First-principles data

AgCuSe4Y2 [No. 6] by MACE-MPA-0 (machine-learned potential) -> V/N 25.3 Å3/atom
CoFeRu4Sc6 [No. 123], ε_[100] = +3%, uniaxial by r2SCAN meta-GGA (remark: doubtful) -> V/N 16.5 Å3/atom
Br2GeI2Rb2 [No. 139], +2% equibiaxial strain in (001) by DFT (PBEsol) -> V/N 39.3 Å3/atom
Mn4TiW [No. 164] by HSE03 -> V/N 12.0 Å3/atom
CsNa2NbSe4 [No. 121] by DFT (PBEsol) -> V/N 32.3 Å3/atom
NbSi4Ti2V [No. 47] by r2SCAN meta-GGA -> V/N 14.4 Å3/atom
As2Cu3O8 [No. 2] by MACE-MPA-0 (machine-learned potential) (remark: not the ground state) -> V/N 13.1 Å3/atom [experiment: As2Cu3O8 (P21/c): volume 11.85 Å³/atom (diffraction)]
As4Cd3Cu2Mg2 [No. 164] by DFT (PBEsol) -> V/N 19.6 Å3/atom